DFT results

compound; symmetry; system; functional; remark; result; measured
HfNbN; P4/nmm; -; PET-OMat-S (machine-learned potential); -; heat of formation -1.16 eV per atom; -
Nb3Al2; P4/mbm, #127; under 10 GPa; r²SCAN; -; D(E) averaged from about 0.2 eV below to about 0.2 eV above E_F 0.354 states/eV per atom; -
HfScCu2Si2; P21/m, #11; under biaxial strain of +1.2% in the (100) plane; PBEsol; -; theoretical band gap E_g 0.00 eV; -
C2N2O6S2; C2/c, #15; -; r²SCAN+D3(BJ); -; "shortest C–neighbor distance in the first coordination shell 1.280 angstrom; maximum first-shell C–neighbour separation r_max 1.297 angstrom"; -
Ca2CuAgNiO2S2; I-4m2, #119; -; PBEsol; -; heat of formation -1.36 eV per atom; -
Au5Zn4Si; P4/mmm; -; HSE06; -; theoretical band gap E_g 0.00 eV; -
MnFe2In; P4/mmm, #123; -; LDA; -; lowest zone-center optical phonon frequency (negative if imaginary) 132.3 cm-1; -
BaCdZn2; R3m, #160; -; PBEsol; without LO-TO splitting; highest-frequency Γ mode without LO–TO splitting 171 cm-1; -
BaCa2GaO4F; I4/mcm, #140; -; r²SCAN; doubtful; directionally averaged hole effective mass (harmonic mean) 2.369 m_e; -
Cr3Al; Pm-3n, #223; -; WC; -; D(E) averaged from about 0.2 eV below to about 0.2 eV above E_F 0.704 states/eV per atom; -
Cu2HgSnS2Se2; P1, #1; under 4 GPa; BEEF-vdW; -; theoretical band gap E_g 0.00 eV; -
silicon monophosphide; R-3m, #166; -; sX-LDA; -; theoretical band gap E_g 0.67 eV; SiP (Cmc21): band gap 1.71 eV
MoPt4; I4/m, #87; -; r²SCAN; -; "lattice parameter along the a axis 6.242 angstrom; lattice parameter c 3.909 angstrom; ρ 19.10 g/cm3; average nearest-neighbor distance 2.746 angstrom; shortest Mo–neighbor distance in the first coordination shell 2.760 angstrom; maximum first-shell Mo–neighbour separation r_max 2.792 angstrom"; -
Zr6SiGe5; C2, #5; -; GAM; -; heat of formation -0.80 eV per atom; -
CuSbTe3; Cmc21, #36; -; HSE06; -; V/N 31.3 Å³ per atom; -
LaAgAuGa2; P4/nmm, #129; -; rVV10; -; "D(E) averaged from about 0.2 eV below to about 0.2 eV above E_F 0.640 states/eV per atom; G_H 20.96 GPa; VRH-averaged elastic modulus E 57.57 GPa; C11 109.3 GPa; C12 44.09 GPa; C13 72.03 GPa"; -